Benchmark for kappa-phase Hf9Mo4B

Volume. Calculations give 19.12 Å³/atom with r2SCAN meta-GGA and 18.94 Å³/atom with r2SCAN+rVV10. Experiment gives 19.27 Å³/atom (diffraction).